Calculated properties

elemental tantalum (Ta) (Fm-3m, #225); GGA-PBEsol; electronic DOS g(EF): 1.165 states/eV per atom; Fermi velocity averaged over the Fermi surface: 5.919 10⁵ m/s
MoS2Se2W (Pm, #6), +3% biaxial (001) strain at constant perpendicular cell length; vdW-DF-cx; me*: 0.43 m_0
CdS2Se2Zn3 (P3m1, #156), [1-100] axis strained uniaxially by -1.2%; r2SCAN0; calculated energy band gap: 2.71 eV
Co6TaW (P-6m2, #187), -3.6% biaxial strain parallel to (11-20); MACE-MPA-0 (machine-learned potential); ΔE vs. the undeformed cell: 42.77 meV/atom; mean biaxial stress (tension positive): -15.37 GPa
MoPtTe4 (P2/m, #10); LDA (VWN); density of states within about 0.2 eV of the Fermi energy: 0.676 states/eV per atom
GaGe2SbTe5 (P3m1, #156); GGA-PBE (remark: doubtful: it includes the strain energy of another functional's geometry); E_form: -0.11 eV per atom
BSc3Tl (Pm-3m, #221); DFT-LDA; density of states within about 0.2 eV of the Fermi energy: 0.877 states/eV per atom; VRH shear modulus G: 58.20 GPa; Hill-averaged Young's modulus: 142.5 GPa; elastic stiffness constant C11: 173.1 GPa; elastic stiffness constant C12: 42.61 GPa; elastic stiffness constant C44: 53.92 GPa
BrGaInSb (P3m1, #156); GGA-PBE (remark: doubtful: it includes the strain energy of another functional's geometry); E_form: -0.17 eV per atom
beta-bismuth trioxide; MS2 (remark: doubtful: it includes the strain energy of another functional's geometry); relative energy vs. the P21/c polymorph: 18.48 meV/atom
GdH6La (R-3m, #166); GGA-PBE; net magnetic moment μ: 0.87 μB/atom
Al3In (I4/mmm), +1% biaxial strain in the (001) plane; DFT-LDA (remark: doubtful: the k-mesh, or the interpolation on it, may be too coarse); lowest zone-center optical phonon frequency (negative if imaginary): 124.0 cm⁻¹
InN4ScY2 (R3m, #160); LDA (VWN); me*: 0.37 m_0
Hg6S5Te (P3m1); Stillinger-Weber (force field); lowest zone-center optical phonon frequency (negative if imaginary): 23.63 cm⁻¹
BaMnSb2 (I4/mmm, #139), +1% biaxial (001) strain at constant perpendicular cell length; HSE; maximum local spin moment: 4.338 Bohr magnetons [observed: BaMnSb2 (I4/mmm): ordered moment = 3.95 μB (for Mn, at 4 K, by neutron diffraction, on a single crystal)]
NiPdSi2 (P21/m, #11); DFT-LDA; density of states within about 0.2 eV of the Fermi energy: 0.310 states/eV per atom
BCaHO3 (P21/c, #14); GGA-PBE; shortest Ca–neighbor distance in the first coordination shell: 2.344 Å; largest Ca–ligand distance in the first coordination shell: 2.423 Å